| formula | symmetry | case | theory | result | measured |
|---|---|---|---|---|---|
| In$_{3}$AlSb$_{3}$N | #160 | - | DFT (PBE) | energy of mixing from In4Sb3N and Al4Sb3N in the P-43m structure -18.35 meV/atom | - |
| ordered Mg$_{0.75}$Zn$_{0.25}$O | #11 | substitutional nitrogen impurity at the oxygen site (next to 3 Mg and 3 Zn), 1 in every 16 substituted | DFT (PBE) | lattice constant a 5.221 Å; lattice constant b 3.021 Å; lattice constant c 10.07 Å; mean distance from the doped site to its 6 nearest neighbours 2.140 Å; change in volume per atom 0.435 % | - |
| Al$_{2}$GaSb$_{2}$As(100) slab | #44 | film thickness 10.7 Å | r2SCAN meta-GGA | calculated band gap 0.95 eV | - |
| ordered In$_{0.5}$Al$_{0.25}$Ga$_{0.25}$P$_{0.5}$As$_{0.5}$ | #42 | - | r2SCAN meta-GGA | volume 24.2 Å³/atom | - |
| BiInAg(010) slab | #44 | film thickness 10.6 Å | DFT (PBEsol) | mean distance to the nearest neighbour 2.999 Å; distance between the film's outermost nuclei 9.323 Å; shortest distance between two atoms 2.837 Å | - |
| chromium orthovanadate(110) slab | #109 | film thickness 9.1 Å | DFT (PBE) | largest spin moment on one atom 2.560 μB | - |
| fcc iridium(110) slab | - | film thickness 8.1 Å | optB88-vdW | work function 5.30 eV | work function = 5.42 eV (single crystal, (110) face, recommended value from a review of measurements) |
| InSc$_{2}$Y$_{3}$N$_{6}$ | #25 | - | DFT (PBEsol) | formation energy -1.56 eV/atom | - |